Co₃IrNi₂ (space group P2/m, #10); PBEsol; wavenumber of the lowest-lying optical phonon at the Brillouin zone centre (negative if imaginary) 105.2 cm⁻¹
CaZrPb₂O₆ (space group F-43m, #216), same cell size and shape as CaTiPb₂O₆; revM11; theoretical direct band gap 9.978 eV; median of the energy distribution of optical transitions 14.13 eV
Zn₃CuO (space group Pm-3m, #221), same cell size and shape as Ni₃CuO; PBEsol; mean nearest-neighbor separation 2.015 Å; average nearest-neighbor distance at the 2-coordinate Zn site 1.861 Å
ThSe₂ (space group P4/nmm, #129); PBEsol; theoretical energy band gap 0.00 eV
Mo₄Al₃ (space group Fmmm, #69); r²SCAN+SOC (remark: doubtful: it includes the strain energy of another functional's geometry); ΔH_f -0.13 eV/atom
corundum-type In₂S₃, sheared by +3.6% between the [11-20] and [1-100] axes; BEEF-vdW; effective mass of electrons 0.09 m_e
CaCoGe (space group P4/nmm, #129), at 3 GPa; HSE06; theoretical energy band gap 0.00 eV
Cu₂CdSnSe₄ (space group Amm2, #38); r2SCAN; near-Fermi-level density of states (DOS, window half-width ≈ 0.4 eV) 0.288 states/eV per atom; energy relative to the I-42m ordering 51.53 meV per atom
BiFe₂F₉ (space group P321, #150), same cell size and shape as BiCo₂F₉; HSE06; maximum site-projected spin moment 4.374 μ_B
Y₂CuAgSe₄ (space group Pm, #6), +2.4% (001) biaxial strain; HSE06; theoretical energy band gap 2.16 eV
PbCa₃S₄ (space group Cmmm, #65); PBEsol; effective mass of electrons 0.47 m_e
Fe₃Pb (space group P6₃/mmc, #194), same cell size and shape as Fe₃Sn; MS-PBEl; magnetization M 1.88 μB/atom
Cr4Ru (space group I4/m), -2% biaxial strain in the (100) plane; PBEsol; near-Fermi-level density of states (DOS, window half-width ≈ 0.2 eV) 1.119 states/eV per atom; energy difference ΔE with respect to the unstrained lattice 14.12 meV per atom; average in-plane stress (tensile positive) -9.963 GPa
MnAgF₆ (space group R-3, #148); PBEsol; V/N 12.6 Å3/atom
C₂₈H₂₂O₂S₄ (space group P2₁/c, #14), at 2 GPa; r²SCAN+rVV10; V/N 9.4 Å3/atom [expt.: C28H22O2S4 (P21/c) at ambient pressure: volume = 10.96 Å³/atom (173 K, diffraction)]
MoRh (space group P4/mmm, #123), biaxially strained by -2.4% in the (001) plane, cell otherwise fixed; HSE06; theoretical energy band gap 0.00 eV [expt.: unstrained MoRh (phase not stated): band gap = 0 eV (a metal, no gap)]